Simulation summary

Na$_2$PuF$_6$ (space group No. 147) was studied in HSE06, where its calculated band gap equals 4.05 eV.
URhC2 (space group P4/nmm) was studied in r2SCAN, where its net moment equals 0.00 μB per atom.
Within PBE, Ti$_6$GaPb (space group No. 187) is found to have an energy of formation of -0.16 eV per atom.
Within HSE06, Cs$_2$BaI$_4$ (space group No. 9) is found to have a calculated band gap of 4.77 eV.
rocksaline MgMoN$_2$ was studied in r2SCAN, where its density equals 6.38 g/cm³, its energy above competing phases equals -217 meV/atom and its cohesive energy equals 5.30 eV/atom.
Within r2SCAN, Li3NbO4 (space group Imma) is found to have a density of 3.13 g/cm³, an energy above competing phases of 39 meV/atom and a cohesive energy of 5.40 eV/atom.
BaSrI$_4$ (space group No. 74) was studied in r²SCAN+rVV10, where its volume equals 52.0 Å³ per atom.
Within r2SCAN, MgCrV$_2$O$_6$ (space group No. 146) is found to have an energy of formation of -2.65 eV per atom.
Within r2SCAN, TaReSi (space group Ima2) is found to have a calculated band gap of 0.00 eV. As measured, it has a band gap of 0 eV (a metal, no gap).
Within HSE06, vacancy-ordered double perovskite Cs$_2$TiBr$_6$ is found to have a calculated band gap of 2.71 eV. As measured, it has an optical gap of 1.9 eV (powder, diffuse reflectance).
Within r2SCAN, KNi2SbTe2 (space group P63/mmc) is found to have a bulk modulus of 55 GPa.
Within r2SCAN, YbBrF (space group No. 129) is found to have a volume of 20.5 Å³ per atom.